rhombohedral BiSnSbSe4 in R3m was studied in DFT-LDA, where its volume equals 27 Å³ per atom. rhombohedral SnMg2SiO6 in R3 was studied in GGA-PBEsol, where its volume equals 10 Å³ per atom. Within PET-OMat-S (machine-learned potential), tetragonal pentamolybdenum trisilicide (under biaxial strain of +1.5% in the (110) plane) is found to have a volume of 15 Å³ per atom. Experimentally, unstrained Mo5Si3 (I4/mcm) has a volume of 14.17 Å³/atom (diffraction). BAs in P63/mmc (+1.5% biaxial strain in the (0001) plane) was studied in DFT-LDA, where its volume equals 18 Å³ per atom. Measurements on unstrained BAs (F-43m) find a volume of 13.63 Å³/atom (diffraction). orthorhombic Nb2O5 (diniobium pentoxide) in Cmmm was studied in GGA-PBE, where its volume equals 14 Å³ per atom. When Nb2O5 (C2/c) is measured, the volume is 11.91 Å³/atom (diffraction). Within GGA-PBE, NbZrO4 in P-4m2 (+1.2% biaxial strain in the (001) plane) is found to have a volume of 11 Å³ per atom. Within GGA-PBE, rhombohedral double perovskite TaBiBa2O6 is found to have a volume of 16 Å³ per atom. Within PET-OMat-S (machine-learned potential), zinc-blende indium monophosphide in F-43m is found to have a volume of 26 Å³ per atom. In experiments on InP (F-43m), the volume is 25.03 Å³/atom (diffraction). gamma-CuTi-type AgTi was studied in EAM (force field), where its volume equals 18 Å³ per atom. Experiment gives AgTi (P4/mmm) a volume of 17.17 Å³/atom (diffraction). rhombohedral AlTiO3 in R3c was studied in SevenNet-l3i5 (machine-learned potential), where its volume equals 10 Å³ per atom. LiAg3Cl4 in P-43m (-1% biaxial strain in the (001) plane) was studied in CHGNet 0.3.0 (machine-learned potential), where its volume equals 26 Å³ per atom. SmFe2Sb2 in I4/mmm was studied in GGA-PBE, where its volume equals 22 Å³ per atom. In2NCl in P3m1 was studied in rVV10, where its volume equals 24 Å³ per atom. Si5Ge3 in P-43m (-1.5% uniaxial strain along [110]) was studied in r²SCAN, where its volume equals 21 Å³ per atom. cubic SnCo in Pm-3m was studied in PET-OMat-S (machine-learned potential), where its volume equals 16 Å³ per atom. cubic MnMg3O4 in Pm-3m (under biaxial strain of -1% in the (001) plane) was studied in GGA-PBEsol, where its volume equals 10 Å³ per atom.